MACE-MPA-0 (machine-learned potential) run on TiRuGe [P-62m] (remark: doubtful: it relaxed to a cell whose proportions differ from the given one's by over 8%) finished: ΔHf = -0.6 eV per atom
GGA-PBEsol run on MoNbCN [#11] finished: bulk elastic modulus = 271 GPa
optPBE-vdW run on Mg2NiZn [#225] finished: ΔHf = -0.2 eV per atom
HSE06 run on α-PbO [P4/nmm], +3% biaxial strain in the (110) plane, other dimensions held finished: calculated smallest valence-to-conduction band gap at the same k-point = 3.055 eV [observed: unstrained PbO (P4/nmm): smallest direct gap 2.84 eV (300 K, optical absorption)]
r²SCAN run on delafossite copper gallium oxide, uniaxially strained by +0.8% along [0001] finished: minimum optical phonon frequency ω_min at the Γ point (imaginary modes negative) = 132.9 cm-1, average high-frequency dielectric constant = 5.492, polarization-averaged long-wavelength refractive index = 2.344, optical anisotropy Δn (ne − no) = -0.301
r²SCAN run on CuAlSeS [#6] finished: ρ = 3.343 g/cm³, avg. NN distance rNN = 2.210 Å, cell parameter a = 5.751 Å, lattice parameter b = 6.034 Å, c lattice constant = 5.771 Å, β angle of the conventional unit cell = 90.09 deg
GGA-PBEsol run on Pb2HgSnSe4 [P2/m] finished: bulk elastic modulus = 57 GPa
evGW@r2SCAN run on Sc3GaO6 [#164] finished: calculated band gap = 4.8 eV